According to LDA, a neutral In vacancy (next to 1 In, 2 S and 1 Se) in In3GaSe2S2 (space group Cm) (24-atom cell) (remark: doubtful) has a calculated widest DOS gap near the Fermi level E_F of 0.465 eV.

According to rVV10, Va(Se)^{0} (site 3 of 5) in Sn3HfS3Se5 (space group P3m1, no. 156) (36-site supercell, all Δμ = 0 relative to the elemental phases) has a defect formation enthalpy ΔH_f of 0.89 eV.

At the GW (G₀W₀@r2SCAN) level, Ag2Cr2SbS6 (space group C2/m, no. 12) shows a calculated widest DOS gap near the Fermi level E_F of 0.802 eV and a calculated energy separation between the highest filled and lowest empty states of 0.802 eV.

At the HSE06 level, a (0001)-oriented film of Al3Cr (approx. thickness 9 Å, Ga instead of the outermost Al) (remark: doubtful) shows a work function Φ of 4.22 eV.

According to TASK, a (0 1 0)-oriented surface of Pb3S2Se (space group P21/m, no. 11) (6.3 Å thick film) has a calculated bandgap energy of 1.51 eV.

At the r²SCAN level, a (1 0 0)-oriented surface of CoHfGe (space group Pnma, no. 62) (9.6 Å thick film) shows an average nearest-neighbour interatomic distance of 2.420 Å, a z_max − z_min of the slab's atomic positions of 9.387 Å and a separation of the closest pair of atoms of 2.265 Å.

According to LDA, Sc6BSe5 (space group C2/m, no. 12) has a DOS within ~0.4 eV of E_F of 0.453 states/eV per atom.

At the optPBE-vdW level, Si(i)^{0} in Ge2Si5C5 (space group P3m1, no. 156) (48-site supercell, all Δμ = 0 relative to the elemental phases) (remark: doubtful: it includes the strain energy of another functional's geometry) shows a defect formation enthalpy ΔH_f of 2.45 eV.

According to PBEsol+SOC, a (1 0 0)-oriented surface of Rh4Cr3Mo (space group I4/mmm, no. 139) (3.7 Å thick film) (remark: not the ground state; doubtful) has a surface energy γ of 3.02 J/m².

According to sX-LDA, a (1 0 0)-oriented surface of InBa2O3F (space group P4/nmm, no. 129) (10.4 Å thick film) has a valence band maximum below the vacuum level of 4.90 eV.

According to HSE06+D3(BJ), Sb(Te) (next to 3 W) in MoWSe2Te2 (space group Pmm2, no. 25) (on 1 of 8 sublattice sites) (remark: doubtful: it includes the strain energy of another functional's geometry) has a ΔE_sub of 1.55 eV.

At the PET-OMat-S (machine-learned potential) level, Cr substituting for Mn in MnNi3S4 (space group P-43m) (1 in 4) shows a ΔE_sub of -0.46 eV.

According to OFR2, delta-TiCu (space group P4/mmm) has a DOS within ~0.4 eV of E_F of 1.201 states/eV per atom.

According to r2SCAN+rVV10, TaVCo (space group P4/nbm) has a volume per atom of 13.8 Å³/atom.

At the r²SCAN level, In4Au4Ag7Ni (space group P-43m, no. 215) (remark: doubtful) shows a n at 589 nm of 1.777 and a n at 193 nm of 1.138.

According to HSE06, S(O) (next to 1 Ga and 3 Sn) in GaSn2CuO4 (space group C2/m, no. 12) (on 1 of 16 sublattice sites) has a calculated widest DOS gap near the Fermi level E_F of 1.826 eV and a calculated energy separation between the highest filled and lowest empty states of 1.826 eV.

At the HSE06 level, PtTi3 (space group Pm-3n, no. 223) shows a DOS within ~0.4 eV of E_F of 0.855 states/eV per atom.

At the MACE-MPA-0 (machine-learned potential) level, In(Ge) in NbTaGe (space group Pnma, no. 62) (on 1 of 8 sublattice sites) shows a ΔE_sub of 2.31 eV.

According to PBEsol, Ir5Ru7 (space group P3m1, no. 156) has a DOS within ~0.4 eV of E_F of 0.854 states/eV per atom.

Experimentally, CoBaO3 (P63/mmc) has an ordered moment of 0.53 μB (for Co, by neutron diffraction, on a powder). According to HSEsol, CoBaO3 (space group Cmcm, no. 63) has a maximum spin magnetic moment on a single atom of 2.124 Bohr magnetons.

According to HSE06, Cu2GeTe3 (space group P1) has a DOS within ~0.4 eV of E_F of 0.134 states/eV per atom.

According to r²SCAN, PdCo3 (space group I4/mmm, no. 139) has a net magnetic moment μ of 1.53 Bohr magnetons per atom.

At the PBEsol+U+SOC level, a (0 0 1)-oriented surface of rocksalt TmSb (12.2 Å thick film) (remark: doubtful: the run may have ended in a false, metastable or unconverged electronic or spin state) shows a work function Φ of 4.25 eV.

At the mBEEF level, Sb(S) (site 1 of 4) in NbZrHf2S8 (space group P-3m1, no. 164) (on 1 of 24 sublattice sites) shows a DOS within ~0.4 eV of E_F of 0.292 states/eV per atom.